DFT (r2SCAN) run on Sm2RhSi2 [C2/m] (remark: 4f moments left out) finished: largest atomic moment = 0.17 μB, magnetisation = 0.07 T, size of the spin polarisation at Fermi level = 23 %
DFT (r2SCAN) run on NaLa2H2S2 [R-3m] finished: largest atomic moment = 0.06 μB, magnetisation = 0.06 T, size of the spin polarisation at Fermi level = 79 %
DFT (r2SCAN) run on U₂Fe₄GeSi₃ [Amm2] finished: largest atomic moment = 2.60 μB, magnetisation = 0.33 T, size of the spin polarisation at Fermi level = 33 %, lead of parallel spins over the best other order = -63 meV per magnetic atom
DFT (r2SCAN) run on EuSiF [R3̄m] (remark: the magnetic order is undecided) finished: largest atomic moment = 6.66 μB, magnetisation = 0.00 T, size of the spin polarisation at Fermi level = 0.0 %, lead of parallel spins over the best other order = -2 meV per magnetic atom
DFT (r2SCAN) run on NpGa₂Ge [P4/mmm] finished: largest atomic moment = 3.39 μB, magnetisation = 0.00 T, size of the spin polarisation at Fermi level = 0.0 %, lead of parallel spins over the best other order = -98 meV per magnetic atom
DFT (r2SCAN) run on BaVN₂ [P4/nmm] finished: largest atomic moment = 0.65 μB, magnetisation = 0.00 T, lead of parallel spins over the best other order = -16 meV per magnetic atom
DFT (r2SCAN) run on ThCo3 [C2/m] (remark: the magnetic order is undecided) finished: largest atomic moment = 1.52 μB, magnetisation = 0.65 T, size of the spin polarisation at Fermi level = 35 %, lead of parallel spins over the best other order = 3 meV per magnetic atom
r2SCAN+rVV10 run on SrAuN [C2/m] finished: largest atomic moment = 0.08 μB, magnetisation = 0.05 T, size of the spin polarisation at Fermi level = 39 %, lead of parallel spins over the best other order = 7 meV per magnetic atom
DFT (r2SCAN) run on NpSi3 [Pm-3m] finished: largest atomic moment = 3.07 μB, magnetisation = 0.00 T, size of the spin polarisation at Fermi level = 0.0 %, lead of parallel spins over the best other order = -280 meV per magnetic atom
DFT (r2SCAN) run on Eu2H3Br [P-3m1] (remark: the magnetic order is undecided) finished: largest atomic moment = 6.66 μB, magnetisation = 1.61 T, lead of parallel spins over the best other order = 0.0 meV per magnetic atom
DFT (r2SCAN) run on UCo₂Ge₂ [I4/mmm] finished: largest atomic moment = 2.30 μB, magnetisation = 0.04 T, size of the spin polarisation at Fermi level = 11 %, lead of parallel spins over the best other order = -69 meV per magnetic atom
r2SCAN+rVV10 run on MnICl [Pmmn] finished: largest atomic moment = 4.31 μB, magnetisation = 0.00 T, lead of parallel spins over the best other order = -26 meV per magnetic atom
DFT (PBE) run on NiAs-type MnAs finished: largest atomic moment = 2.87 μB, magnetisation = 1.05 T, size of the spin polarisation at Fermi level = 27 %, lead of parallel spins over the best other order = 2 meV per magnetic atom; vs measured: ordered moment 3.3 μB (for Mn, at 4 K, by neutron diffraction), saturation magnetisation 0.842 T (298 K)
DFT (r2SCAN) run on PaCo3 [Pm-3m] finished: largest atomic moment = 0.80 μB, magnetisation = 0.32 T, size of the spin polarisation at Fermi level = 76 %
DFT (r2SCAN) run on TiNb₃S₆ [P6₃22] finished: largest atomic moment = 0.77 μB, magnetisation = 0.00 T, size of the spin polarisation at Fermi level = 0.0 %, lead of parallel spins over the best other order = -81 meV per magnetic atom
DFT (r2SCAN) run on Nb₆VS₈ [P2/m] finished: largest atomic moment = 2.11 μB, magnetisation = 0.00 T, size of the spin polarisation at Fermi level = 0.0 %, lead of parallel spins over the best other order = -173 meV per magnetic atom
DFT (r2SCAN) run on Pd8B [Pmmm] (remark: the magnetic order is undecided) finished: largest atomic moment = 0.18 μB, magnetisation = 0.07 T, size of the spin polarisation at Fermi level = 41 %, lead of parallel spins over the best other order = 1 meV per magnetic atom
DFT (r2SCAN) run on Zr₂CoNi [Fm3̄m] finished: largest atomic moment = 1.49 μB, magnetisation = 0.03 T, size of the spin polarisation at Fermi level = 4 %, lead of parallel spins over the best other order = 22 meV per magnetic atom
r2SCAN+rVV10 run on PdTaVS₆ [Cm] (remark: the magnetic order is undecided) finished: largest atomic moment = 0.15 μB, magnetisation = 0.01 T, size of the spin polarisation at Fermi level = 10 %, lead of parallel spins over the best other order = 0.0 meV per magnetic atom
r2SCAN+U run on Sr₂BiCoO₆ [P2₁/c] finished: largest atomic moment = 2.93 μB, magnetisation = 0.00 T, lead of parallel spins over the best other order = -72 meV per magnetic atom
DFT (r2SCAN) run on Eu2Pd2In [C2/c] finished: largest atomic moment = 6.82 μB, magnetisation = 1.37 T, size of the spin polarisation at Fermi level = 53 %, lead of parallel spins over the best other order = 9 meV per magnetic atom
DFT (r2SCAN) run on CsLaRh₄P₄ [P4/mmm] finished: largest atomic moment = 0.13 μB, magnetisation = 0.03 T, size of the spin polarisation at Fermi level = 31 %, lead of parallel spins over the best other order = 11 meV per magnetic atom
DFT (PBE) run on Heusler Ni₂MnGe finished: largest atomic moment = 3.36 μB, magnetisation = 0.94 T, size of the spin polarisation at Fermi level = 23 %, lead of parallel spins over the best other order = 44 meV per magnetic atom
DFT (r2SCAN) run on VCr₂C₂ [Cmcm] finished: largest atomic moment = 1.83 μB, magnetisation = 0.00 T, size of the spin polarisation at Fermi level = 0.0 %, lead of parallel spins over the best other order = -117 meV per magnetic atom
DFT (r2SCAN) run on Y₃Sc₄Ni₂ [P6̄2m] (remark: the magnetic order is undecided) finished: largest atomic moment = 0.41 μB, magnetisation = 0.05 T, size of the spin polarisation at Fermi level = 2 %, lead of parallel spins over the best other order = 1 meV per magnetic atom
DFT (r2SCAN) run on EuTmCuS3 [Cmcm] (remark: 4f moments left out; the magnetic order is undecided) finished: largest atomic moment = 6.83 μB, magnetisation = 0.66 T, lead of parallel spins over the best other order = 0.0 meV per magnetic atom
DFT (r2SCAN) run on NaZr₄Se₅ [R3m] finished: largest atomic moment = 0.06 μB, magnetisation = 0.01 T, size of the spin polarisation at Fermi level = 28 %, lead of parallel spins over the best other order = 0.2 meV per magnetic atom
DFT (r2SCAN) run on CoGeAs [Pmn2₁] (remark: the magnetic order is undecided) finished: largest atomic moment = 0.34 μB, magnetisation = 0.06 T, size of the spin polarisation at Fermi level = 18 %, lead of parallel spins over the best other order = 1 meV per magnetic atom
DFT (r2SCAN) run on La₃GdO₆ [P3m1] finished: largest atomic moment = 6.85 μB, magnetisation = 0.00 T, lead of parallel spins over the best other order = -1 meV per magnetic atom
DFT (r2SCAN) run on NiOsIr₂ [I4̄m2] finished: largest atomic moment = 0.45 μB, magnetisation = 0.16 T, size of the spin polarisation at Fermi level = 17 %, lead of parallel spins over the best other order = 8 meV per magnetic atom
DFT (r2SCAN) run on LuRu2 [Fd-3m] (remark: the magnetic order is undecided) finished: largest atomic moment = 0.22 μB, magnetisation = 0.08 T, size of the spin polarisation at Fermi level = 41 %, lead of parallel spins over the best other order = 3 meV per magnetic atom
DFT (r2SCAN) run on UFeB₄ [Cmmm] finished: largest atomic moment = 1.83 μB, magnetisation = 0.00 T, size of the spin polarisation at Fermi level = 0.0 %, lead of parallel spins over the best other order = -5 meV per magnetic atom